r²SCAN run on Zr4CoN2(021) in Cmcm, #63 finished: work function = 3.24 eV
G0W0 from r2SCAN run on Rh3Tl2S2 in R-3m, #166 finished: hot-electron lifetime at 2 eV (G0W0) = 4.3 fs, G0W0 electron inelastic scattering length at 2 eV = 2.5 nm, G0W0 electron inelastic scattering length at 5 eV = 1.3 nm, G0W0 quasiparticle lifetime of holes 2 eV below the Fermi level = 2.2 fs, inelastic scattering length of holes at 2 eV in the G0W0 approximation = 0.49 nm
r²SCAN run on chalcopyrite AgGaSe2(110) finished: ionisation energy = 5.93 eV
r²SCAN run on Ca2RhZn6 in R-3m finished: bulk modulus = 75 GPa
r2SCAN+rVV10 run on Al2SiTe in P-3m1, #164 finished: calculated Kane energy E_P of the lowest direct interband transition = 0.00 eV
r2SCAN, with HSE06's ε∞ run on LiCa2FeN2 in P4_2/mnm, #136 finished: static k value = 16.5
r²SCAN run on famatinite-type Cu3AsSe4 finished: phonon MFP at 50% of cumulative κ_L at 300 K from the Boltzmann transport equation with r2SCAN = 69.9 nm, proportion of heat-carrying phonon scattering due to four-phonon interactions in an r2SCAN BTE calculation at 300 K = 13.7 %
Boltzmann equation in r2SCAN run on Li3DyP2 in P-3m1, #164 finished: relative coherence contribution to the lattice thermal conductivity at 300 K (BTE, r2SCAN) = 6.69 %, ratio of κ_L in the most conductive direction to that in the least conductive at 300 K (Boltzmann transport, r²SCAN) = 1.28, smallest eigenvalue of the κ_L tensor at 300 K (r2SCAN-BTE) = 3.58 W/mK, average relative linewidth ⟨Γ/ω⟩ at 300 K from the r2SCAN phonon Boltzmann equation = 2.47 %, isotropic average of the lattice thermal conductivity at 300 K at the r2SCAN level = 4.25 W/mK
r2SCAN+U run on Ni4TiGeO8(100) in F-43m, #216 (remark: may be polar) finished: E_surf = 1.64 J/m²
r²SCAN run on Cu2NiSnO4 in P2/m, #10 finished: volume = 12.1 Å^3/atom
G0W0 from r2SCAN, with spin-orbit coupling where it matters, averaged at 300 K, over all directions run on Ga7AlP8 in F-43m, #216 finished: average hole effective mass (G0W0) = 0.519 m_e
r²SCAN run on α-Mg2C3 finished: G = 49 GPa, elastic modulus (E) = 127 GPa
r²SCAN run on RbPd4Sb12(100) in Im-3, #204 finished: E_surf = 0.43 J/m²
r²SCAN run on Co3Ge2Si in P1, #1 finished: density = 8.42 g/cm3, E_hull (compound itself excluded from the hull) = 79 meV atom⁻¹, cohesive energy per atom = 4.58 eV atom⁻¹, DOS at the Fermi level = 0.20 per eV per atom
r2SCAN+U run on BiNiO4 in I4_1md, #109 finished: formation energy = -0.92 eV atom⁻¹
r²SCAN run on Ta4MoC4(01-12) in P3m1, #156 finished: E_surf = 2.32 J/m²
r²SCAN run on TiRhZn in P-3m1, #164 finished: bulk modulus = 172 GPa
r2SCAN+U run on Cu5O2(AsO4)2 in P-1 finished: highest zone-centre vibrational wavenumber excluding the longitudinal-optical (LO) shift = 836 cm-1
r2SCAN's bands fitted to HSE06's (with spin-orbit coupling) run on ZnIn2GeN4 in Pc, #7, temperature: 600, bands: hse06, carriers: holes, doping: 19 finished: band gap used in the calculation (HSE06 with spin-orbit coupling) = 1.63 eV
r2SCAN, with independent particles run on lautite (CuAsS) in Pnma finished: thin-film extinction coefficient (k) at λ = 365 nm = 2.11, real part of the film's complex refractive index at 365 nm = 2.87
HSE run on SmAlO3 in Pnma finished: volume = 10.4 Å^3/atom [observed: volume 10.46 Å³/atom (diffraction)]
r²SCAN run on CuGa3P2Se2(113) in Fmm2, #42 finished: E_surf = 0.74 J/m²
the Boltzmann equation for a metal (on r2SCAN's electron-phonon coupling, with PBEsol's spin-orbit correction) run on Ti2MoIr in Fm-3m, #225 finished: electron mean free path λ at 300 K (r2SCAN, with any SOC correction) = 5.5 nm, r2SCAN electron-phonon resistivity at 300 K, SOC-corrected where applicable = 19.97 micro-ohm cm, 300 K resistivity of 8-nm-wide square nanowires from r2SCAN, corrected for spin-orbit interaction where applicable = 31.8 micro-ohm cm, Drude relaxation time at 300 K = 9.18 fs, ρ_max/ρ_min over directions (r2SCAN, SOC-corrected where applicable) = 1.00, phonon-limited resistivity at 300 K along the most conductive direction (r2SCAN, with any spin-orbit correction) = 19.97 micro-ohm cm
r2SCAN+U run on SrCaNi(PO4)2 in P-1, (01-1) surface finished: ionisation energy = 6.67 eV